DFT results

[PBE+U] PbZnSSe [P3m1]: static dielectric constant κ = 10.8
[DFT (PBEsol)] AuAgCu2In2 [P-6m2]: E_f = 0.08 eV atom⁻¹
[DFT (PBEsol)] tetragonal BaHg₂P₂ [I4/mmm]: density of states within about 0.2 eV of the Fermi energy = 0.366 states/eV per atom
[DFT (PBEsol)] monoclinic ordered CdS₀.₂₅Te₀.₇₅ [Pm], with the lattice vectors of Sn₄STe₃: mean nearest-neighbour distance = 2.697 Å, mean first-shell distance at the Cd site = 3.105 Å
[DFT (PBEsol)] cubic lead hafnium oxide [Pm3̄m], at 4 GPa: volume = 13.6 Å³ per atom; vs experiment: PbHfO3 (Pbam) at ambient pressure: volume = 13.97 Å³/atom (diffraction)
[DFT (PBEsol)] trigonal Sr₂TiMnTe₆ [P3̄m1]: density of states within about 0.2 eV of the Fermi energy = 0.586 states/eV per atom, degree of spin polarisation around E_F = 14.14 %, highest spin magnetic moment among all atomic sites = 3.116 μB
[GFN1-xTB (tight binding)] SnSi3C2Ge2 [P3m1]: density of states within about 0.2 eV of the Fermi energy = 0.222 states/eV per atom
[PET-OMat-S (machine-learned potential)] trigonal CrMoN₂ [P3m1], (0001) in-plane biaxial strain of -1.5%: volume = 9.0 Å³ per atom
[DFT (PBEsol)] PtIrGeSi [Pmn21], -1% uniaxial strain along [010]: calculated electronic band gap = 0.00 eV
[rVV10] WHf3S4Te4 [P3m1]: E_f = -0.74 eV atom⁻¹
[DFT (PBE)] tetragonal barium iron tantalate [P4/mmm], -1.2% strain applied along the [100] axis (remark: not the ground state): unit cell dimension c = 8.587 Å, crystallographic density D_x = 7.290 g/cm3, mean nearest-neighbour distance = 2.157 Å, smallest first-neighbour distance of barium = 2.796 Å, longest Ba–X distance (X = first-shell neighbor) = 3.087 Å, average strain perpendicular to the loading direction = 0.382 %
[DFT (r2SCAN)] Sc2Ti2O7 [C2/m], -0.75% biaxial strain in the (010) plane (remark: doubtful): average electron effective mass = 3.04 mₑ